Computed values

When AsP5 (Cm) is calculated with PET-MAD-S 1.6+D3(BJ) (machine-learned potential) (remark: without LO-TO splitting), the top optical phonon is 435 cm⁻¹. When ScTiCu<sub>4</sub>ZnAl (P4/mmm) is calculated with PET-OMAD-S (machine-learned potential), the lowest optical phonon at the zone centre (negative if imaginary) is 47.91 cm⁻¹. We ran r2SCAN on KHBr2 (I4/mcm) and found that its mean electron mass is 0.36 electron masses. We ran PET-OMAD-S (machine-learned potential) on MgCd<sub>2</sub>ZnSSe<sub>3</sub> (Pm) (remark: without LO-TO splitting) and found that its top optical phonon is 305 cm⁻¹. When Cs<sub>4</sub>Li<sub>4</sub>Te<sub>3</sub>S (I4mm) is calculated with r2SCAN, the static permittivity is 9.3. When CaZn<sub>2</sub>P<sub>2</sub> (P-3m1) (+1.5% uniaxial strain along [11-20]) is calculated with PET-MAD-S 1.6 (machine-learned potential), the mean lattice thermal conductivity at 300 K is 6.019 W/(m K), the lattice thermal conductivity across the c axis at 300 K is 6.622 W/(m K), the lattice thermal conductivity along the c axis at 300 K is 4.816 W/(m K) and the mean lattice thermal conductivity at 300 K with a single isotope of each element is 6.243 W/(m K). As measured, unstrained CaZn2P2 (P-3m1) has a thermal conductivity of 3.3 W/(m K) (295 K, experimental lattice thermal conductivity). We ran PBEsol on ZrMoZn<sub>4</sub> (F-43m) (-0.5% biaxial strain in the (111) plane) and found that its volume is 14.5 Å³ per atom. We ran HSE12 on Ba<sub>2</sub>HFCl<sub>2</sub> (P-4m2) and found that its lowest optical phonon at the zone centre (negative if imaginary) is 80.66 cm⁻¹. We ran LDA on half-Heusler CoNbSb (on the lattice of CoZnSb) and found that its density of states within about 0.2 eV of the Fermi level is 1.351 states/eV per atom, its mean Fermi velocity is 2.347 10⁵ m/s and its largest spin moment on one atom is 0.000 μB. We ran CAM-B3LYP on LaFeF<sub>6</sub> (Fm-3m) (-1.6% biaxial strain in the (110) plane) and found that its largest spin moment on one atom is 4.271 μB, its energy relative to the unstrained cell is 4.012 meV/atom and its mean in-plane stress, positive in tension is -2.110 GPa. When monoclinic InAlGa2P3As (Pm) is calculated with PET-OMat-S (machine-learned potential), the energy of formation is -0.39 eV per atom. We ran HSE06 on CdSnTe2 (R-3m) (on the lattice of PbSnTe2) and found that its calculated band gap is 0.00 eV. When LiVSe<sub>3</sub> (Cm) is calculated with HSE06, the calculated band gap is 1.40 eV. When ordered InSe<sub>0.75</sub>S<sub>0.25</sub> (R3m) (+0.5% uniaxial strain along [11-20]) is calculated with r2SCAN+D3(BJ), the lattice constant a is 3.985 Å, the lattice constant c is 50.08 Å, the density is 5.250 g/cm³, the mean distance to the nearest neighbour is 2.613 Å, the shortest distance from Se to its first shell of neighbours is 2.633 Å and the longest distance from Se to its first shell of neighbours is 2.637 Å. We ran PBEsol on Al<sub>3</sub>Ga<sub>2</sub>Sb<sub>2</sub>As<sub>3</sub> (Cm) (+0.5% biaxial strain in the (001) plane) and found that its energy relative to the unstrained cell is 0.444 meV/atom and its mean in-plane stress, positive in tension is 0.565 GPa. We ran PBEsol on Ni<sub>5</sub>Al (Cmmm) (-3% uniaxial strain along [001]) and found that its calculated band gap is 0.00 eV. We ran WC on V2TiSiC4 (P3m1) (+0.75% uniaxial strain along [0001]) and found that its density of states within about 0.2 eV of the Fermi level is 0.543 states/eV per atom, its energy relative to the unstrained cell is 0.445 meV/atom and its uniaxial stress, positive in tension is 1.709 GPa. We ran optB88-vdW on Cs<sub>2</sub>TiBr<sub>4</sub>Cl<sub>2</sub> (I4/mmm) and found that its bulk modulus is 15 GPa. When Heusler MnCo<sub>2</sub>Ti is calculated with PET-OMat-S (machine-learned potential), the lowest optical phonon at the zone centre (negative if imaginary) is 206.1 cm⁻¹. When Pt<sub>2</sub>CoAl (P4/mmm) is calculated with r2SCAN+rVV10, the density of states within about 0.2 eV of the Fermi level is 0.458 states/eV per atom, the mean Fermi velocity is 3.545 10⁵ m/s, the spin polarisation near the Fermi level is -56.36 % and the largest spin moment on one atom is 1.984 μB. When Li6AsSb (P-6m2) is calculated with HSE06, the calculated band gap is 0.92 eV. When CsGeSbI6 (P312) is calculated with HSE06, the calculated band gap is 3.02 eV. When SrAl<sub>2</sub>H<sub>2</sub> (P-3m1) is calculated with PBEsol, the bulk modulus is 44 GPa. We ran PBEsol on Sn3Hg2PbS6 (P-31m) and found that its transverse speed of sound in a polycrystal is 1.585 km/s and its elastic Debye temperature is 185.5 K. When Cs<sub>3</sub>K<sub>3</sub>BrCl<sub>2</sub>I<sub>3</sub> (Cm) is calculated with r2SCAN, the energy of formation is -2.00 eV per atom. When MgCdSeS (I4<sub>1</sub>md) is calculated with r2SCAN, the hole mass (harmonic mean over directions) is 0.449 m_e, the highest zone-centre vibration of the computed cell is 267.2 cm⁻¹ and the energy of mixing from MgCdS2 and MgCdSe2 in the I41/amd structure is 10.05 meV/atom. When Y<sub>5</sub>RuAl<sub>4</sub> (P4/mmm) is calculated with PBEsol, the calculated band gap is 0.00 eV. When ordered Ta<sub>0.2</sub>Nb<sub>0.8</sub> (R-3m) is calculated with OFR2, the density of states within about 0.2 eV of the Fermi level is 1.421 states/eV per atom. We ran LDA (VWN) on Pd4Ni (I4/mmm) (+2% uniaxial strain along [110]) and found that its density of states within about 0.2 eV of the Fermi level is 1.801 states/eV per atom, its spin polarisation near the Fermi level is -33.19 % and its largest spin moment on one atom is 0.837 μB. We ran revTPSS on GeSi<sub>6</sub>C (P3m1) (remark: doubtful: it includes the strain energy of another functional's geometry) and found that its energy of formation is 0.23 eV per atom. When Be<sub>4</sub>SO<sub>3</sub> (Amm2) (+2% biaxial strain in the (001) plane) is calculated with SevenNet-0 (machine-learned potential), the energy relative to the unstrained cell is 7.417 meV/atom and the mean in-plane stress, positive in tension is 6.479 GPa. When Ca<sub>2</sub>Mg<sub>2</sub>Au<sub>4</sub>AlGa (C222) is calculated with HSE06 (remark: doubtful), the density of states within about 0.2 eV of the Fermi level is 0.359 states/eV per atom.